1. Ge1 O2, (101)-oriented slab, roughly 7 angstroms thick: HSE06 calculated smallest direct gap 4.109 eV
2. D019 Ti3Ga [P6_3/mmc], indium substitutional on gallium (InGa), 1 of 6 replaced: r2SCAN substitution energy 0.8 eV
3. InAlS3 [R32], Hg substituting for Al, 1 in 6: r2SCAN (remark: doubtful: it includes the strain energy of another functional's geometry) substitution energy 3.9 eV
4. Fe1 Ni2 [Pmmm]: MACE-MPA-0 (machine-learned potential) (remark: without LO-TO splitting) highest zone-center phonon 249 cm⁻¹
5. TiNb2CN2 [P-3m1], (10-10) surface, 5.4 Å film: LDA (remark: doubtful: it includes the strain energy of another functional's geometry) surface energy 3.0 J/m²
6. ordered HgSe0.5Te0.5 [P3m1], neutral mercury-on-tellurium antisite defect (HgTe), supercell size: 36 atoms: PBE calculated gap between filled and empty levels 0.000 eV
7. ordered Ga0.5Sc0.5N [R3m]: LDA (remark: doubtful: it includes the strain energy of another functional's geometry) formation energy -1.5 eV per atom
8. Bi2 Te3 [R-3m], free-standing 2D crystal, 2-layer: PBE+D3 ionization energy 4.9 eV; vs measured: Bi2 Te3 (R-3m): ionisation energy = 5.3 eV (photoemission threshold)
9. O6 Ti1 Y3 [R3]: optB88-vdW magnetic moment 0.1 μB per atom
10. ordered Sn0.2Si0.4Ge0.4 [Cm]: PBE (remark: doubtful: it includes the strain energy of another functional's geometry) formation energy 0.1 eV per atom
11. Bi1 Fe1 O6 Sc2 [R3], neutral bismuth self-interstitial (Bi_i), supercell size: 40 atoms: PBE largest shift of a host atom 3.810 Å
12. altaite (PbTe), (0 0 1) surface, 16.4 Å thin film: r²SCAN+rVV10 ionization energy 4.8 eV; vs measured: PbTe (Fm-3m): ionisation energy = 5 eV (photoemission threshold)
13. Cd1 Mg2 O5 Zn2 [R3m]: MACE-MPA-0 (machine-learned potential) shear modulus (Hill average) 36.63 GPa, Young's modulus (Hill average) 98.54 GPa, elastic constant C11 166.9 GPa, elastic constant C12 76.15 GPa, elastic constant C13 67.88 GPa, elastic constant C33 196.7 GPa
14. In2 O8 Sb1 Ta1 [Cm]: SevenNet-0+D3(BJ) (machine-learned potential) elastic Debye temperature 308.8 K
15. NbMoSe4 [Cm]: PBE+D3(BJ) lattice constant a 12.46 Å, lattice constant b 3.355 Å, lattice constant c 5.816 Å, density 6.977 g/cm³, mean distance to the nearest neighbour 2.544 Å, β of the conventional cell 98.96 °
16. Rh1 Ru3 [Cmcm], (0 0 1) surface, 4.3 Å thin film: LDA density of states within about 0.2 eV of the Fermi level 1.476 states/eV per atom
17. HfSiC2 [P3m1]: PBE (remark: without LO-TO splitting) highest zone-center phonon 805 cm⁻¹
18. ordered Zr0.25Ti0.75O2 [Pm], neutral zirconium self-interstitial (Zr_i), supercell size: 24 atoms, reference: pure elements: PW91 (remark: doubtful: it includes the strain energy of another functional's geometry) formation energy 0.8 eV
19. ordered Mg0.5Zn0.5Se [P6_3mc], (10-10) surface, 7.2 Å thin film: PBE mean distance to the nearest neighbour 2.457 Å, distance between the film's outermost nuclei 6.968 Å, shortest distance between two atoms 2.349 Å
20. NbSeTe [P63mc], sheet, 2 layers: PBE+D3(BJ) density of states within about 0.2 eV of the Fermi level 1.020 states/eV per atom
21. calcite-type ZnCO3: PBE+D3 volume 10 Å³ per atom; vs measured: volume = 9.39 Å³/atom (diffraction)
22. Al3GaN4 [Pm-3m]: r2SCAN formation energy -1.1 eV per atom
23. Ga2Al3As4Sb [R3m]: PBE lattice constant a 4.126 Å, lattice constant c 50.53 Å, density 4.292 g/cm³, mean distance to the nearest neighbour 2.501 Å, shortest distance between two atoms 2.482 Å
24. As1 In3 P2 [I-4m2], (1 0 0) surface, 6.3 Å thin film: PBE+D4 ionization energy 5.1 eV